silicon tetrabromide (P21/c, monoclinic), +0.5% (100) biaxial strain by rev-vdW-DF2 -> average electron effective mass 0.61 m0
Co7Ru (Cmm2, orthorhombic) by PET-OMat-S (machine-learned potential) -> bulk modulus B_0 155 GPa
BN (F-43m), +3% biaxial strain in the (111) plane by GFN1-xTB (tight binding) -> calculated smallest direct gap 8.928 eV; vs experiment: BN (hexagonal (layered), P63/mmc): smallest direct gap = 6.42 eV (film, 300 K, photocurrent excitation spectroscopy)
Nb2CSi (Pmmn, orthorhombic), at 16 GPa by PET-OMAD-S (machine-learned potential) -> mean atomic volume 12.9 Å³/atom